trigonal WMo2CrN4 in P3m1, trigonal
functional: PET-OMat-S (machine-learned potential)
shear modulus (Hill average): 182.0 GPa
Young's modulus (Hill average): 452.9 GPa
elastic constant C11: 501.3 GPa
elastic constant C12: 178.1 GPa
elastic constant C13: 155.1 GPa
elastic constant C33: 699.1 GPa

monoclinic PtNi3Si4 in Pm, monoclinic
functional: PBE
density of states within about 0.2 eV of the Fermi level: 0.265 states/eV per atom

monoclinic CoPt2NiGe4 in Pm, monoclinic, +1.6% uniaxial strain along [100]
functional: PBEsol
volume: 14.6 Å³ per atom

rhombohedral GaTe in R3m, rhombohedral
functional: PET-MAD-S 1.6+D3(BJ) (machine-learned potential)
remark: without LO-TO splitting
highest zone-center phonon frequency: 292 cm⁻¹
experiment: GaTe (monoclinic layered, C2/m): highest zone-centre phonon = 280 cm⁻¹ (300 K, Raman spectroscopy)

Ge2Bi2S5, 2D form
functional: HSE06
calculated smallest direct gap: 1.232 eV

cubic MgLiSn in F-43m, cubic
functional: LDA
volume: 20.4 Å³ per atom

orthorhombic TiTaO4 in Cmmm, orthorhombic
functional: PBEsol
density of states within about 0.2 eV of the Fermi level: 0.539 states/eV per atom
spin polarisation near the Fermi level: 37.77 %
largest spin moment on one atom: 0.350 μB

hexagonal AcI3 in P6_3/m, hexagonal
functional: r²SCAN+D4
remark: without LO-TO splitting
highest zone-center phonon frequency: 114 cm⁻¹

trigonal Ga3AlAs2Bi2 in P3m1, trigonal
functional: PET-MAD-S 1.6 (machine-learned potential)
bulk modulus: 52 GPa

tetragonal BaSe3 in P-42_1m, tetragonal, -1.5% uniaxial strain along [100]
functional: PBEsol
energy relative to the unstrained cell: 0.734 meV/atom
uniaxial stress, positive in tension: -0.584 GPa

tetragonal Li3AlN2 in I4_1/amd, tetragonal
functional: PBEsol
remark: doubtful
lattice constant c: 9.951 Å

WZ InAs
functional: r2SCAN
remark: without LO-TO splitting
highest zone-center phonon frequency: 212 cm⁻¹
experiment: InAs (P63mc): highest zone-centre phonon = 217.2 cm⁻¹ (nanostructure, 78 K, Raman scattering)

rhombohedral AgTe3 in R3m, rhombohedral
functional: PET-MAD-S 1.6 (machine-learned potential)
volume: 28.3 Å³ per atom
experiment: volume = 28.44 Å³/atom (diffraction)

trigonal NbMoS3Se in P3m1, trigonal, at 4.5 GPa
functional: GFN1-xTB (tight binding)
volume: 16.2 Å³ per atom

tetragonal Si5C3Ge2 in I-4m2, tetragonal, at 4.5 GPa
functional: PBE
lattice constant a: 3.329 Å
lattice constant c: 24.73 Å
density: 3.900 g/cm³
mean distance to the nearest neighbour: 2.041 Å
shortest distance from C to its first shell of neighbours: 1.936 Å
longest distance from C to its first shell of neighbours: 1.950 Å

trigonal TiSiC2 in P3m1, trigonal, P3m1 order with 38% unlike pairs
functional: PBE
energy relative to the P3m1 order with 25% unlike pairs: 25.95 meV/atom

rhombohedral CuGaSTe in R3m, rhombohedral, +2% uniaxial strain along [0001]
functional: PBEsol
volume: 22.5 Å³ per atom

tetragonal ZnCr2O4 in I4_1/amd, tetragonal
functional: PBE
density: 5.243 g/cm³
mean distance to the nearest neighbour: 1.992 Å
lattice constant a: 5.967 Å
lattice constant c: 8.303 Å
mean distance from the Zn site to its 4 nearest neighbours: 1.987 Å
experiment: a = 5.889, c = 8.317 Å (6.9 K, synchrotron X-ray powder diffraction); ZnCr2O4 (spinel, Fd-3m): density = 5.41 g/cm³ (X-ray density)

rutile (TiO2)
functional: GW (G0W0 from PBEsol)
calculated band gap: 3.18 eV
experiment: band gap = 3.0 eV (rutile, direct)

willemite-II Si3N4, -0.5% biaxial strain in the (111) plane
functional: PBE
lattice constant a: 6.471 Å
density: 3.439 g/cm³
mean distance to the nearest neighbour: 1.750 Å
shortest distance from Si to its first shell of neighbours: 1.749 Å
longest distance from Si to its first shell of neighbours: 1.754 Å
strain normal to the (111) plane: 0.214 %
experiment: unstrained Si3N4 (hexagonal): density = 3.2 g/cm³ (293 K)

monoclinic Fe5SnN6 in C2/m, monoclinic
functional: r2SCAN
calculated band gap: 0.00 eV

orthorhombic CdSnO3
functional: r2SCAN
hole mass (harmonic mean over directions): 1.932 m_e

monoclinic Nb3Cr2N5 in C2/m, monoclinic, +2.4% biaxial strain in the (100) plane
functional: PBE
density of states within about 0.2 eV of the Fermi level: 0.515 states/eV per atom
spin polarisation near the Fermi level: 19.91 %
largest spin moment on one atom: 2.212 μB
energy relative to the unstrained cell: 16.98 meV/atom
mean in-plane stress, positive in tension: 10.56 GPa

orthorhombic Ga2Al2P3As in Amm2, orthorhombic, +2.4% uniaxial strain along [010]
functional: PBE
longest distance from Al to its first shell of neighbours: 2.440 Å
mean transverse strain: -0.565 %

monoclinic Pd2PSb2I in P2_1, monoclinic, on the lattice of Pd2PSb2Br
functional: r2SCAN
mean distance to the nearest neighbour: 2.567 Å
mean distance from the I site to its 4 nearest neighbours: 2.822 Å

corundum V2O3 in R-3c, rhombohedral, -2.4% uniaxial strain along [0001]
functional: r²SCAN+rVV10
largest spin moment on one atom: 1.490 μB
experiment: unstrained V2O3 (R-3c): ordered moment = 1.2 μB (for V)

rhombohedral LaCeH6 in R-3m, rhombohedral, +3% biaxial strain in the (11-20) plane
functional: PBE
volume: 10.9 Å³ per atom

Ga7AlAs8 in Cm, -1% biaxial strain in the (100) plane
functional: HSE06@PBE
calculated band gap: 1.05 eV

trigonal Cs5Ag3 in P3m1, trigonal
functional: r²SCAN+D4
remark: doubtful: it includes the strain energy of another functional's geometry
formation energy: 0.18 eV per atom

tetragonal BaAl4 in I4/mmm, tetragonal, +3% biaxial strain in the (001) plane
functional: PBE+D3
volume: 24.2 Å³ per atom

HfS2 in P-3m1, on the lattice of PtS2
functional: PBE+D3(BJ)
lowest optical phonon at the zone centre (negative if imaginary): 221.3 cm⁻¹

rhombohedral CdCu3SnSiO8 in R3m, rhombohedral, -3% biaxial strain in the (0001) plane
functional: r2SCAN
largest spin moment on one atom: 0.670 μB